DFT results

Gd1 Ge2 Mn1 Ru1 in I-4m2 was studied in GGA-PBEsol (remark: not the ground state), where its average volume per atom equals 17 Å³ per atom.
Within GGA-PBEsol, Sc6SnGeS4 in C2/m (-2% uniaxial strain along [010]) is found to have an average volume per atom of 19 Å³ per atom.
Within GGA-PBEsol, Au4 Si1 in I-42m is found to have an average volume per atom of 18 Å³ per atom.
Au7 V5 in C2/m was studied in r²SCAN, where its average volume per atom equals 16 Å³ per atom.
Within rev-vdW-DF2, Ga2 In4 Se3 Te3 in P3m1 (biaxial ε∥ = +1.2%, (0001) plane) is found to have an average volume per atom of 32 Å³ per atom.
Within HSE06+D3, CH4N2Se in P-42_1m is found to have an average volume per atom of 14 Å³ per atom.
Within GGA-PBEsol, ordered BaIn0.5Al0.5 in R3m is found to have an average volume per atom of 43 Å³ per atom.
Within mBEEF, F6 In1 Tl1 in R-3 is found to have an average volume per atom of 16 Å³ per atom.
Within PET-OMat-S (machine-learned potential), Ge1 In4 Sc5 in P4/mmm is found to have an average volume per atom of 22 Å³ per atom.
O3 Pb1 Sn1 in R-3 (under uniaxial strain of +1.5% in the [1-100] direction) was studied in SevenNet-l3i5 (machine-learned potential), where its average volume per atom equals 17 Å³ per atom. Measurements on unstrained O3 Pb1 Sn1 (Fd-3m) find a volume of 15.39 Å³/atom (diffraction).
ZrIr3Ga2 in P4/mmm (at 5 GPa) was studied in GGA-PBEsol, where its average volume per atom equals 15 Å³ per atom.
CaInAsS in R3m was studied in PET-MAD-S 1.6 (machine-learned potential), where its average volume per atom equals 30 Å³ per atom.
Ni2 Sc7 Te2 in Imm2 (under uniaxial strain of +1.5% in the [100] direction) was studied in HSE, where its average volume per atom equals 22 Å³ per atom.
Within PET-OMAD-S (machine-learned potential), Be1 Na2 P2 Pb1 in P3m1 is found to have an average volume per atom of 21 Å³ per atom.
O8 Sr1 Ti1 V2 in P-3m1 (biaxial ε∥ = +2.4%, (11-20) plane) was studied in PET-OMat-S (machine-learned potential), where its average volume per atom equals 16 Å³ per atom.
Bi1 In2 La1 Te4 in P2/m was studied in GGA-PBEsol, where its average volume per atom equals 34 Å³ per atom.
Within r²SCAN, Ni6 Rh3 Ta1 V2 in C2/m (biaxial ε∥ = +1.5%, (100) plane) is found to have an average volume per atom of 12 Å³ per atom.
YRh4Si6 in I-42m was studied in MS0, where its average volume per atom equals 16 Å³ per atom.
Within SevenNet-0 (machine-learned potential), RhNiAgIn3 in Amm2 (-2% biaxial strain in the (001) plane) is found to have an average volume per atom of 17 Å³ per atom.
Lu2 O7 Ta1 Y1 in Cmcm was studied in r²SCAN, where its average volume per atom equals 13 Å³ per atom.
Cd1 Se1 Te4 Zn4 in Imm2 was studied in DFT-LDA, where its average volume per atom equals 27 Å³ per atom.
F6 Hg1 Pt1 in R-3 was studied in WC, where its average volume per atom equals 13 Å³ per atom.
Fe5CoNi in R3m (+4.5% biaxial strain in the (10-10) plane) was studied in GGA-PBEsol (remark: doubtful: the cells may be in different spin or electronic states, so their differences needn't come from the stated change), where its average volume per atom equals 11 Å³ per atom.
Co2 Fe8 Pt1 in C2/m was studied in GGA-PBEsol, where its average volume per atom equals 12 Å³ per atom.